MgNiO2 (I4_1/amd, tetragonal), -1% equibiaxial strain in (001) / r2SCAN meta-GGA (remark: not the ground state; without LO-TO splitting) / highest optical phonon frequency at Γ: 504 cm-1
CdS2Sn (C2/m, monoclinic), -2.4% equibiaxial strain in (001) / DFT (PBEsol) (remark: without LO-TO splitting) / highest optical phonon frequency at Γ: 250 cm-1
AuBrRb2 (Cmcm, orthorhombic), in the unit cell of Rb2AuCl / CAM-B3LYP (remark: without LO-TO splitting) / highest optical phonon frequency at Γ: 114 cm-1
CoGaNi2 (P4/mmm, tetragonal) / HSE06 hybrid DFT (remark: doubtful; without LO-TO splitting) / highest optical phonon frequency at Γ: 274 cm-1
BeS (P4/nmm, tetragonal) / r2SCAN+D3(BJ) (remark: without LO-TO splitting) / highest optical phonon frequency at Γ: 695 cm-1
Cu2NiSn (P4/mmm, tetragonal) / DFT (PBEsol) (remark: without LO-TO splitting) / highest optical phonon frequency at Γ: 226 cm-1
Ba2Cd2In (Immm, orthorhombic) / PET-MAD-S 1.6 (machine-learned potential) (remark: without LO-TO splitting) / highest optical phonon frequency at Γ: 118 cm-1
SrCa4S5 (C2/m) / MACE-MPA-0 (machine-learned potential) (remark: without LO-TO splitting) / highest optical phonon frequency at Γ: 256 cm-1
AgHf5 (P4/mmm, tetragonal) / MACE-MPA-0 (machine-learned potential) (remark: without LO-TO splitting) / highest optical phonon frequency at Γ: 127 cm-1
wolframite-type MgO4W, -2% equibiaxial strain in (001) / r2SCAN meta-GGA (remark: without LO-TO splitting) / highest optical phonon frequency at Γ: 940 cm-1; vs lab value: unstrained MgO4W (P2/c): highest zone-centre phonon 917 cm⁻¹ (Raman spectroscopy)
ordered Ga0.8Al0.2P0.6As0.4 (R3m, rhombohedral) / PET-MAD-S 1.6 (machine-learned potential) (remark: without LO-TO splitting) / highest optical phonon frequency at Γ: 445 cm-1
Cu2Ta (I4/mmm, tetragonal) / vdW-DF-C09 (remark: without LO-TO splitting) / highest optical phonon frequency at Γ: 246 cm-1